DFT results

- Na4Cl3Br (I4/mmm), +1.5% biaxial strain in the (100) plane: HSE06@PBE computed bandgap 5.8 eV
- Mo2CoNiP2 (P-62m), +1% biaxial strain in the (0001) plane: r2SCAN+rVV10 computed bandgap 0.0 eV
- ordered GaSe0.75S0.25 (P3m1), +2% biaxial strain in the (0001) plane, other dimensions held: optB86b-vdW computed bandgap 0.5 eV
- ordered Ga0.5Al1.5O3 (R32): PBE0@PBE computed bandgap 7.4 eV; vs lab value: Ga0.5Al1.5O3 (alloy, R-3c): band gap 7.88 eV (film, XPS energy-loss onset)
- Ge3Si3N8 (Imm2), +2.25% biaxial strain in the (100) plane: DFT (r2SCAN) computed bandgap 2.6 eV
- Mo6RuNi (Pm-3), -1.5% uniaxial strain along [001]: DFT (PBEsol) computed bandgap 0.0 eV
- CrZr4NbN6 (P-3m1): optB86b-vdW computed bandgap 0.0 eV
- In2AlP3 (I-4m2): PBE0@PBE computed bandgap 2.6 eV